Simulation summary

Task: estimate the HSEsol result for NbPb<sub>2</sub>ScO<sub>6</sub> [Amm2, no. 38] (+2% biaxial (100) strain at constant perpendicular cell length).
Answer: calculated VBM–CBM gap 3.86 eV
In experiments on unstrained NbPb2ScO6 (alloy, Pm-3m), the band gap is 3.2 eV (optical absorption edge).

Task: estimate the r²SCAN result for SiGe<sub>5</sub>N<sub>8</sub> [Pm, no. 6] (biaxially strained by -3% in the (001) plane).
Answer: calculated VBM–CBM gap 3.20 eV

Q: What does PBE+D3(BJ)-ATM give for ZrSnBa<sub>2</sub>O<sub>6</sub> [P4/mmm, no. 123]?
A: The minimum optical phonon frequency ω<sub>min</sub> at the Γ point (imaginary modes negative) is 83.26 cm-1.

Task: estimate the GGA-PBE result for Zn<sub>5</sub>MgAs<sub>4</sub> [P-42m, no. 111].
Answer: average volume per atom 21.5 Å^3/atom